Simulation summary

PBEsol+DMFT at 600 K with a fixed double counting, paramagnetic gives L21 Co2MnSi (double counting: fixed, bands: pbesol, kelvin: 600) a DMFT-calculated electronic gap of the paramagnet of 0.0 eV, a long-lived local magnetic moment (DMFT) of 3.30 μ_B and a max. local √⟨m_z²⟩ (DMFT) of 3.50 μ_B. Experimentally, Co2MnSi (full-Heusler, Fm-3m) has a band gap of 0 eV (metallic, no gap).

r²SCAN predicts that NaMgAs (space group P4/nmm, No. 129) has a volume of 22.9 Å^3/atom. As measured, it has a volume of 23.26 Å³/atom (diffraction).

HSE06 gives B1 sodium hydride a theoretical energy band gap of 4.85 eV.

r²SCAN predicts that Ti2NbZn (space group P4/mmm, No. 123) has a ΔH_f of -0.11 eV atom⁻¹.

r²SCAN predicts that SrPd2Zn3 (space group P6/mmm, No. 191) has a total magnetic moment per atom of 0.00 μB per atom.

r2SCAN with spin-orbit coupling in second variation predicts that L10 FeNi (space group P4/mmm, No. 123) has an orbital magnetic moment of the most magnetic atom (r2SCAN) of 0.041 μ_B.

diffusion Monte Carlo on cohesion (with LDA's fixed nodes) gives SrMgO2 (space group Pnma, No. 62) a DMC cohesive energy of 5.056 eV atom⁻¹.

HSE06 gives Pb4Bi2Te7 (space group R-3m, No. 166) a theoretical energy band gap of 1.06 eV.

r2SCAN+rVV10 predicts that MgTe2O5 (space group Pbcn, No. 60) has a volumetric mass density of 5.21 g/cm³, an energy above the lowest-energy combination of other phases of 12 meV atom⁻¹ and an atomisation energy per atom of 4.29 eV atom⁻¹.

r2SCAN+rVV10 predicts that zinc-blende GeSi has a bulk modulus B_0 of 86 GPa.

r²SCAN predicts that the (10-1) face of barium pernitride (space group C2/c, No. 15) has an ionization potential (IP) of 1.62 eV.

derived from r2SCAN and from diffusion Monte Carlo on cohesion (with LDA's fixed nodes) predicts that BaO3 (space group Aea2, No. 41) has a DMC atomization energy per unit volume of 0.236 eV/Å³.

r2SCAN+rVV10 predicts that BiSbTe3 (space group R3m, No. 160) has a G of 19 GPa and a Young's modulus E of 47 GPa.

r²SCAN predicts that NbRh5 (space group Cmmm, No. 65) has a total magnetic moment per atom of 0.00 μB per atom.

HSE06 gives Ti2Ni2In (space group P42/mnm, No. 136) a theoretical energy band gap of 0.00 eV.

r²SCAN predicts that Li4PdAl3 (space group P-4m2) has a volume of 14.9 Å^3/atom.

r²SCAN predicts that the (001) face of NaLaNb2O7 (space group I-4m2, No. 119) (remark: may be polar) has a surface energy of 1.44 J/m².

PBEsol+DMFT at 600 K with a fixed double counting predicts that Ti3Mn2In (space group P4/mmm) has a share of the density of states projected onto magnetic ions at the poorer gap edge in dynamical mean-field theory (0 if there is no gap or a wide band sets it) of 0.00 %.

HSE06+D3 gives Cd3Zn2TeSe4 (space group Imm2, No. 44) a theoretical smallest direct gap of 1.35 eV, a theoretical electronic band gap E_g with SOC included of 1.27 eV, a volumetric mass density of 5.75 g/cm³ and an energy above the lowest-energy combination of other phases of 26 meV atom⁻¹.

r2SCAN+DMFT at 600 K with a fixed double counting predicts that Lu2FeAl3 (space group R-3m) has a share of the density of states projected onto magnetic ions at the poorer gap edge in dynamical mean-field theory (0 if there is no gap or a wide band sets it) of 0.00 %.

HSE06 gives Ag2AlBS4 (space group I-4, No. 82) a theoretical smallest direct gap of 3.41 eV and a theoretical electronic band gap E_g with SOC included of 3.22 eV.

r²SCAN predicts that the (110) surface of Fe6Ga (space group C2/m) has a surface energy of 2.35 J/m².

spin-polarised G0W0@HSE06 (with PBEsol+U's spin-orbit coupling added) gives Ba3V2O7 (space group I4/mmm, No. 139) a conduction-band-edge exchange splitting ΔE_ex (G₀W₀/HSE06 + SOC) of 0.00 eV, a SOC-corrected G₀W₀ bandgap (HSE06 starting point) of 2.39 eV and a separation between the CBM and the lowest empty d state in spin-orbit-corrected one-shot GW starting from HSE06 of 0.00 eV.

r²SCAN gives V2GaSn2 (space group Cmce) a maximum local magnetic moment of 1.40 μ_B, a saturation magnetization of 0.00 T, a magnitude of the spin polarization at the Fermi level of 0.00 % and an E(lowest non-FM order) − E(FM) of -40 meV per magnetic atom.